PBEsol gives the (100) surface plane of Nb$_{2}$W$_{2}$Mo in C2/m (19.4 Å thick) (remark: doubtful: it includes the strain energy of another functional's geometry) a surface energy per unit area of 3.1 J m⁻².
r²SCAN gives Zn$_{4}$TeSe$_{2}$S in P$\bar{4}$2m a computed largest energy gap near the Fermi level of 1.610 eV and a computed electronic gap between occupied and empty levels of 1.610 eV.
HSE06 gives neutral interstitial Ge in zincblende Si$_{0.5}$Ge$_{0.5}$ in F$\bar{4}$3m (54-atom simulation cell) a maximum spin magnetic moment on a single atom of 0.132 μB.
PET-MAD-S 1.6 (machine-learned potential) gives Sc$_{3}$AlInN$_{5}$ in Cm a G$_{H}$ of 139.9 GPa, an aggregate Young's modulus Y (VRH) of 341.3 GPa, a highest Γ-point phonon frequency of the simulation cell of 678.2 cm^-1, a mixing enthalpy with respect to C2/m Sc$_{3}$In$_{2}$N$_{5}$ and C2/m Sc$_{3}$Al$_{2}$N$_{5}$ of 26.31 meV per atom, a Poisson's ratio from the Hill-averaged bulk and shear moduli of 0.219 and a v$_{L}$ (polycrystal) of 8.620 km s⁻¹.
SevenNet-l3i5 (machine-learned potential) predicts that the (111) surface plane of Ti$_{3}$Ag in Pm$\bar{3}$m (4.7 Å thick) has a surface energy per unit area of 1.1 J m⁻².
PBE+D3(BJ) predicts that a sheet of monoclinic InSe in C2/m (2 layers) has a valence band maximum below the vacuum level of 5.5 eV.
Experiment gives HfTiO4 (orthorhombic alpha-PbO2 type, disordered, Pbcn) a formation enthalpy of -2034 kJ/mol (powder, 298 K, oxide-melt solution calorimetry with tabulated oxide enthalpies). rSCAN gives ordered Hf$_{0.5}$Ti$_{0.5}$O$_{2}$ in Pmmm (remark: doubtful: it includes the strain energy of another functional's geometry) a ΔH$_{f}$ of -3.6 eV/atom.
r²SCAN+D3(BJ) gives CaCu5-type SrCu$_{5}$ an electronic DOS in a window of about ±0.4 eV centered on the Fermi energy of 0.400 states/eV per atom.
PBEsol gives an ultrathin sheet of IrRh$_{3}$As$_{4}$I$_{4}$ an average nearest-neighbor distance of 2.536 angstrom, a thickness between the outermost atoms of 2.840 angstrom, a length of lattice vector a of 7.549 angstrom, an average distance from Rh to its 3 nearest neighbors of 2.410 angstrom and an average distance from Ir to its 3 nearest neighbors of 2.405 angstrom.
PBE predicts that a neutral O vacancy (next to 2 Mn and 1 V) in MnVO4 in Pmn21 (24-atom cell) has an electronic DOS in a window of about ±0.4 eV centered on the Fermi energy of 0.396 states/eV per atom, a spin polarization near the Fermi level of 62.05 %, a total spin magnetic moment of the cell of 18 μB and a maximum spin magnetic moment on a single atom of 2.789 μB.
r²SCAN predicts that neutral interstitial H in Hf$_{2}$V$_{2}$GeSi in P4mm (24-atom supercell, referenced to the pure elements) has an E$_{f}$ of -0.3 eV.
PET-OMAD-S (machine-learned potential) gives Ru$_{4}$CuAg$_{3}$ in R$\bar{3}$m a C$_{44}$ of 66.00 GPa, a highest Γ-point phonon frequency of the simulation cell of 267.1 cm^-1, a mixing enthalpy with respect to R$\bar{3}$m RuCu and R$\bar{3}$m RuAg of 22.62 meV per atom, a Poisson's ratio from the Hill-averaged bulk and shear moduli of 0.356, a v$_{L}$ (polycrystal) of 5.086 km s⁻¹ and a polycrystalline transverse sound velocity of 2.404 km s⁻¹.